Computed values

[r2SCAN] WZ indium phosphide: volume = 26 Å³/atom; vs measured: InP (F-43m): volume = 25.03 Å³/atom (diffraction)
[r2SCAN] TiMoMn4 [F-43m], +1.6% biaxial strain in the (001) plane: volume = 12 Å³/atom
[PBEsol] Pt2 S8 Sn1 Ti1 [C2/m, monoclinic]: volume = 20 Å³/atom
[PBEsol] SnMg2S3 [P3m1]: volume = 25 Å³/atom
[LDA] C2 Hf1 Si1 [P6_3mc, hexagonal]: volume = 13 Å³/atom
[r2SCAN] O8 Sr2 W3 [C2/m, monoclinic], -3.6% biaxial strain in the (010) plane: volume = 13 Å³/atom
[r2SCAN] Ge1 Nb1 [Immm, orthorhombic], -0.75% uniaxial strain along [100]: volume = 18 Å³/atom
[PBEsol] Zr2Si [I4/mcm], +0.75% uniaxial strain along [001]: volume = 19 Å³/atom; vs measured: unstrained Zr2Si (I4/mcm): volume = 19.29 Å³/atom (diffraction)
[r2SCAN] Cd1 Cs1 Ga1 P2 [C2/m, monoclinic]: volume = 29 Å³/atom
[PBEsol] Bi1 Ca2 Sb3 Sn4 [Pm, monoclinic], at 4 GPa: volume = 25 Å³/atom
[r²SCAN+D3(BJ)] CH3Cl [Cmc21], at 4.5 GPa: volume = 9 Å³/atom
[HSE06] CuCd2ScTe4 [C2]: volume = 33 Å³/atom